DFT results

BiAsTe3 (Fdd2, no. 43) by r2SCAN+rVV10 → E_f -0.12 eV per atom
Zn2FeRu(P2O7)2 (P-1, no. 2) by r2SCAN+rVV10 → volumetric mass density 4.32 g/cm^3, formation energy with respect to competing phases 89 meV atom⁻¹, cohesion energy 5.16 eV per atom
Cu2HfI6 (copper hafnium iodide) (C2/m, no. 12) by r2SCAN+D4 → volume per atom 35.4 Å3/atom
PbCd2S3 (lead cadmium sulfide) (Pmn21, no. 31) by r2SCAN+rVV10 → incompressibility 46 GPa
intermetallic LiScNiSn (F-43m, no. 216) by r²SCAN → E_f -0.63 eV per atom
CsRh4Ge2As (P4/nmm, no. 129) by GGA-PBEsol → volume per atom 20.4 Å3/atom
TiNb3S6 (P6322), (0001) surface by r2SCAN+rVV10 → surface energy γ 1.17 J m-2
LaPd5Hg2 (I4/mmm) by r²SCAN → volumetric mass density 12.24 g/cm^3, cohesion energy 3.66 eV per atom, Fermi-level density of states 0.42 per eV per atom
TlHgInTe4 (thallium mercury indium telluride) (I-4, no. 82), interstitial Ag (Ag_i) by r2SCAN+rVV10 (remark: may include the filling of a band) → E_b of one added Ag atom -0.25 eV
Cu5O5N (P-1) by r2SCAN+U+rVV10 → volume per atom 11.4 Å3/atom
In2Ga13RhO24 (indium gallium rhodium oxide) (P1, no. 1) by r2SCANh → E_f -1.95 eV per atom
La3CBi(011) surface (Pnma, no. 62) by r²SCAN → surface energy γ 0.72 J m-2
ZnO (zinc oxide) (P42/mnm, no. 136) by HSE06 → E_f -1.52 eV per atom; vs measured: ZnO (wurtzite, P63mc): formation enthalpy -350.5 kJ/mol, or -1.816 eV/atom (298.15 K)
MgAl2O4 (magnesium aluminum oxide) (P21/m, no. 11) by r²SCAN → volume per atom 9.4 Å3/atom; vs measured: MgAl2O4 (Fd-3m): volume 9.45 Å³/atom (diffraction)
Sr2ScO3F (P4/nmm, no. 129) by an estimate of Ce³⁺'s light (r2SCAN+U ΔSCF and a learned potential's force constants) → estimated Ce³⁺ Stokes shift 0.73 eV, estimated spectral width of each of the two luminescence bands of trivalent cerium at 300 K 335 meV
Bi3SbTeSe3S4 (Cm) by vdW-DF-cx → E_f -0.28 eV per atom